Calculated properties

Compound, Symmetry, System, experimental value, Theory, Result
TaMn2, Fd-3m, spin-unpolarized, "TaMn2 (P63/mmc): formation enthalpy -43 kJ/mol (give or take 0.026, by direct synthesis calorimetry)", PBE, ΔHf -0.2 eV per atom
LiCaF3, R3c, -, -, r2SCAN+rVV10, ΔHf -3.8 eV per atom
LaTa8N, I4mm, -, -, r²SCAN, bulk modulus 123 GPa
YCuSe2, P21/c, -, -, r2SCAN+rVV10, V/N 21 Å³/atom
Ra2TeF2, I4/mmm, -, -, r2SCANh, calculated Eg 3.5 eV
thorium brannerite (ThTi2O6), -, -, -, PBEsol, net magnetization 0.0 μ_B/atom
β-lead(II) fluoride, -, -, "band gap 5.84 eV (298 K, reflectance), density 7.75 g/cm³ (cubic)", HSE06, calculated Eg^dir 5.87 eV; crystal density 7.72 g cm⁻³
KSbF6, P42/mcm, -, -, DD-r2SCANH with spin-orbit coupling, calculated Eg 12.3 eV
ordered Hg0.8Cd0.2S, C2, -, -, r²SCAN, crystal density 7.17 g cm⁻³; energy above the lowest-energy combination of other phases 25 meV per atom; E_coh per atom 2.10 eV per atom
Cu2S5, P21, -, -, r2SCAN+rVV10, crystal density 3.37 g cm⁻³; E_coh per atom 3.46 eV per atom
LiTa2S4, P-6m2, -, -, r²SCAN, V/N 18 Å³/atom
YRhSi, P4/nmm, -, -, r²SCAN, largest atomic magnetic moment 0.10 μB; saturation magnetization 0.06 T; magnitude of the spin polarisation of the Fermi-level density of states 26 %; energy of the lowest non-ferromagnetic order relative to the ferromagnetic state 17 meV per magnetic atom
Ba2PtO2, I4/mmm, -, -, r²SCAN, V/N 20 Å³/atom
SrScO3, Pnma, -, -, PBE, largest atomic magnetic moment 0.32 μB; saturation magnetization 0.17 T; magnitude of the spin polarisation of the Fermi-level density of states 100 %; energy of the lowest non-ferromagnetic order relative to the ferromagnetic state 18 meV per magnetic atom
Ti2Ni3Sn2, R3m, -, -, PBE, crystal density 7.66 g cm⁻³; energy above the lowest-energy combination of other phases 55 meV per atom; E_coh per atom 4.90 eV per atom; density of states at the Fermi level 0.56 per eV per atom
LiBa2AlSn2, P-4m2, -, -, PBE, V/N 31 Å³/atom
LaCrS3, Pnma, -, -, r²SCAN, ΔHf -1.8 eV per atom
CrNpO6, P42/m, -, -, PBEsol, net magnetization 0.1 μ_B/atom
vanadium ferrite, C2/m, -, "Fe2VO4 (cubic inverse spinel, Fd-3m): saturation moment per atom 0.1043 μB (powder, 77 K, magnetometry)", r2SCAN+U, largest atomic magnetic moment 3.47 μB; saturation magnetization 1.07 T; energy of the lowest non-ferromagnetic order relative to the ferromagnetic state -22 meV per magnetic atom
CsTlCl3, Fm-3m, -, -, r2SCAN+rVV10, crystal density 4.37 g cm⁻³; energy above the lowest-energy combination of other phases 18 meV per atom; E_coh per atom 3.03 eV per atom
ThClF3, C2/m, -, -, r2SCAN+rVV10, rigidity modulus 28 GPa; E-modulus 74 GPa
TlSr2O3Cl, P-6m2, -, -, "a search for the first decomposition (r2SCAN), in part estimated by learned potentials", energy cost of O2 loss 2.88 eV per molecule; first-step weight loss due to O2 release 3.5 %
La2TeI2, R-3m, -, -, r²SCAN, crystal density 5.42 g cm⁻³; energy above the lowest-energy combination of other phases -11 meV per atom; E_coh per atom 4.27 eV per atom; density of states at the Fermi level 0.50 per eV per atom
Na2CaSbH, P4/mmm, -, -, HSE06, calculated Eg^dir 2.12 eV
Li2ZnO2, P2/m, -, -, r2SCANh, calculated Eg 3.9 eV
LaFeRh4, Cmmm, -, -, PBE, net magnetization 0.0 μ_B/atom
CuAlO2, P42/mmc, -, CuAlO2 (R-3m): volume 10.04 Å³/atom (diffraction), r²SCAN, V/N 12 Å³/atom
WF3, Pm-3m, transition: Néel, -, "r2SCAN+U+rVV10 fit to orders, Monte Carlo", Néel temperature from energy mapping 319 K
ordered Na0.5Li0.5BaF3, Fm-3m, -, -, DD-r2SCANH with spin-orbit coupling, calculated Eg 11.3 eV
HfOsB, Pmma, -, -, r²SCAN, net magnetization 0.0 μ_B/atom
scheelite-type NaTcO4, I41/a, -, -, r²SCAN, ion-clamped dielectric constant (r²SCAN) 3.05
NaFeCrO5, C2/c, -, -, r2SCAN+U, crystal density 3.57 g cm⁻³; energy above the lowest-energy combination of other phases 41 meV per atom